Formula & Symmetry & Case & Functional & Remark & Result & lab value \\
\hline
antiperovskite Sr$_{3}$SnO & Pm$\bar{3}$m & +1.6% [001] uniaxial strain, lateral dimensions fixed & HSE12 & - & calculated minimum direct energy gap 0.331 eV; ΔE vs. the undeformed cell 2.133 meV atom⁻¹; uniaxial tensile stress (negative in compression) 1.575 GPa & - \\
Al$_{3}$BP$_{3}$Sb & P3m1 & - & HSE06 hybrid DFT & - & E$_{form}$ -0.2 eV per atom & - \\
scandium dioxide & P$\bar{1}$ & ε_[001] = +3%, uniaxial & MACE-MPA-0 (machine-learned potential) & - & frequency of the lowest Γ-point optical mode (negative values denote imaginary frequencies) 65.30 1/cm & - \\
BVO4 & I41/amd & - & PET-OMAD-S (machine-learned potential) & - & atomic volume 8 A^3/atom & - \\
BaAgZnAs$_{2}$ & I$\bar{4}$m2 & - & r2SCAN meta-GGA & - & E$_{form}$ -0.6 eV per atom & - \\
VWS3Se & P3m1 & - & r2SCAN+rVV10 & - & net spin moment 0.2 Bohr magnetons per atom & - \\
Ba$_{2}$Al$_{4}$Si$_{3}$Ge & P$\bar{4}$m2 & - & revTPSS & - & atomic volume 22 A^3/atom & - \\
Ba$_{2}$Zn$_{4}$Al$_{2}$SiGe & Amm2 & ε_[001] = -1.5%, uniaxial & DFT (PBEsol) & without LO-TO splitting & maximum zone-center phonon frequency (no LO-TO splitting) 347 1/cm & - \\
KSrHgP & F$\bar{4}$3m & - & HSE06 hybrid DFT & - & calculated bandgap energy 1.3 eV & - \\
Cs$_{3}$Li$_{3}$Sb$_{2}$ & R$\bar{3}$m & - & DFT (PBEsol) & - & bulk elastic modulus 13 GPa & - \\
alpha-NaFeO2-type SrHfN$_{2}$ & - & - & DFT (PBEsol) & without LO-TO splitting & maximum zone-center phonon frequency (no LO-TO splitting) 601 1/cm & - \\
Sc$_{3}$PTe$_{2}$ & I4/mmm & - & HSE06 hybrid DFT & - & frequency of the lowest Γ-point optical mode (negative values denote imaginary frequencies) 58.18 1/cm & - \\
rhodium tribromide & C2/m & at 4 GPa & PET-MAD-S 1.6+D3(BJ) (machine-learned potential) & - & frequency of the lowest Γ-point optical mode (negative values denote imaginary frequencies) 81.94 1/cm & - \\
ε-Ag3Sn & Pmmn & +1.5% uniaxial strain along [010] & HSE06 hybrid DFT & - & atomic volume 19 A^3/atom & unstrained Ag3Sn (Pmmn): volume 18.49 Å³/atom (diffraction) \\
Sn$_{3}$Pb$_{5}$ & P$\bar{4}$3m & - & PBEsol+D3(BJ) & doubtful: it includes the strain energy of another functional's geometry & mixing energy relative to Sn and Pb in the Fd$\bar{3}$m structure 24.28 meV atom⁻¹ & - \\
Sr$_{2}$Ni$_{4}$SiGe$_{3}$ & Amm2 & - & HSE03 & - & atomic volume 18 A^3/atom & - \\
Mg2SiGeP3Bi & P1 & - & r2SCAN+SOC & - & atomic volume 24 A^3/atom & - \\
YHf$_{2}$N$_{3}$ & P$\bar{3}$m1 & ε_[0001] = +2%, uniaxial & r2SCAN+D3(BJ)-ATM & - & atomic volume 12 A^3/atom & - \\
BaLa$_{2}$ZnS$_{5}$ & I4/mcm & - & DFT (PBEsol) & without LO-TO splitting & maximum zone-center phonon frequency (no LO-TO splitting) 375 1/cm & - \\
Cs$_{2}$K$_{2}$OAt$_{2}$ & I4/mmm & constrained to the Cs$_{2}$Rb$_{2}$OAt$_{2}$ lattice & PBE0 & - & calculated bandgap energy 2.9 eV & - \\
CaLaTeSe & R3m & - & PET-OMat-S (machine-learned potential) & - & Voigt–Reuss–Hill shear modulus 28.44 GPa; Hill-averaged Young's modulus 71.54 GPa; elastic constant C$_{11}$ 85.75 GPa; elastic constant C$_{12}$ 25.09 GPa; elastic constant C$_{13}$ 37.18 GPa; elastic constant C$_{33}$ 72.82 GPa & - \\
1T-palladium diselenide & - & - & DFT-LDA & - & atomic volume 19 A^3/atom & PdSe2 (Pbca): volume 21.20 Å³/atom (diffraction) \\
Cu$_{3}$Au$_{2}$Sn & C2/m & (010) plane strained biaxially by -3%, remaining dimensions unchanged & DFT (PBEsol) & - & calculated bandgap energy 0.0 eV & - \\
Y2ScInN4 & Pmmm & - & DFT (PBEsol) & - & reciprocal of the direction-averaged inverse hole effective mass 0.412 m₀; Voigt–Reuss–Hill shear modulus 119.4 GPa; Hill-averaged Young's modulus 292.4 GPa; Hill-averaged Poisson ratio 0.224; longitudinal wave speed c$_{L}$ in a polycrystal 7.361 km s⁻¹ & - \\
Sr2CuGa & R3m & - & r2SCAN meta-GGA & - & electronic DOS in a window of about ±0.2 eV centered on the Fermi energy 0.781 states/eV per atom; orientationally averaged unscreened plasma frequency 3.030 eV; Drude plasma frequency for light polarized in the basal plane 3.308 eV; c-axis Drude plasma frequency 2.381 eV; ρ$_{0λ}$ averaged over transport directions 24.75 10⁻¹⁶ Ω m²; bulk resistivity × MFP, basal plane 22.99 10⁻¹⁶ Ω m² & - \\
Hf2TeSe & Imma & - & r2SCAN+D3(BJ) & - & electronic DOS in a window of about ±0.4 eV centered on the Fermi energy 0.579 states/eV per atom; highest phonon frequency at q = 0 for the cell used in the calculation 193.9 1/cm; mixing energy relative to HfTe and HfSe in the P4/nmm structure 18.84 meV atom⁻¹ & - \\
Ti$_{4}$TaC$_{4}$ & I4/m & - & HSE06 hybrid DFT & without LO-TO splitting & maximum zone-center phonon frequency (no LO-TO splitting) 697 1/cm & - \\
TaAg$_{2}$Cu$_{3}$ & P4mm & at 16 GPa & DFT (PBEsol) & - & electronic DOS in a window of about ±0.2 eV centered on the Fermi energy 0.477 states/eV per atom & - \\
YCd$_{2}$SbO$_{6}$ & R3 & - & HISS & - & elastic constant C$_{13}$ 117.6 GPa; elastic constant C$_{33}$ 214.5 GPa; elastic constant C$_{44}$ 81.77 GPa; Hill-averaged Poisson ratio 0.306; longitudinal wave speed c$_{L}$ in a polycrystal 6.365 km s⁻¹; speed of sound (shear waves, polycrystal) 3.365 km s⁻¹ & - \\
CsLiSe & P$\bar{6}$m2 & - & HSE06 hybrid DFT & - & calculated bandgap energy 3.1 eV & - \\
TiSnTaS$_{6}$ & P3m1 & - & DFT-LDA & doubtful: it includes the strain energy of another functional's geometry & E$_{form}$ -1.0 eV per atom & - \\
Ca$_{7}$LaZn$_{2}$ & Amm2 & - & SevenNet-0 (machine-learned potential) & - & bulk elastic modulus 21 GPa & - \\